Formula & Space group & System & experiment & Functional & Remark & Result \\
\hline
Hf7TeO16 & Pc & - & - & r²SCAN & - & magnetic moment per atom 0.00 μB per atom \\
Co10Ge3Si7 & Pmc21 & - & - & r²SCAN & - & magnetic moment per atom 0.00 μB per atom \\
Bi4ZnO9 & P2/c & - & - & r²SCAN & - & calculated band gap Eg 1.64 eV \\
TaMoB3 & Cmcm & (131) facet & - & r²SCAN & - & γ_surf 2.22 J/m^2 \\
rock-salt CdTe & Fm-3m & - & CdTe (F-43m): cohesive energy = 96 kcal/mol, or 2.08 eV per atom (four-coordinate structure); CdTe (cubic, F-43m): density = 5.86 g/cm³ & r2SCAN+rVV10 & - & density 7.20 g/cm³; energy above the convex hull of competing phases 125 meV/atom; E_coh per atom 2.29 eV atom⁻¹; Fermi-level density of states 0.43 per eV per atom \\
InGaZrSn4O13 & C2/m & (201) facet & - & r²SCAN & may be polar & γ_surf 1.27 J/m^2 \\
D024 TiPd3 & P63/mmc & - & - & r²SCAN & - & K0 198 GPa \\
Zn4Al2SbAsSe4 & C2 & - & - & r²SCAN & - & V/N 23.9 Å3/atom \\
AgHBrF & Cmc21 & (150) facet & - & r2SCAN+rVV10 & - & γ_surf 0.21 J/m^2 \\
Ti2W2AlC3 & P63/mmc & - & - & r²SCAN & - & energy above the convex hull of competing phases 18 meV/atom; E_coh per atom 7.04 eV atom⁻¹; Fermi-level density of states 0.35 per eV per atom \\
K12Hg2AsTe5 & R-3m & - & - & r²SCAN & - & electronic dielectric permittivity εel (r2SCAN meta-GGA) 4.01 \\
Fe2O3 & Pnnm & - & Fe2O3 (R-3c): volume = 10.06 Å³/atom (diffraction) & HSE & - & V/N 16.0 Å3/atom \\
Ca3Al2As2P2 & C2/c & - & - & r²SCAN & - & V/N 23.1 Å3/atom \\
BaMg2Bi2 & P-3m1 & - & - & HSE & - & calculated band gap Eg 1.06 eV \\
RbV3O8 & P21/m & (100) facet & - & r²SCAN & - & VBM depth below vacuum 6.07 eV \\
KBaHgSeSF & Pmmn & - & - & r2SCAN+rVV10 & - & ΔHf -1.89 eV atom⁻¹ \\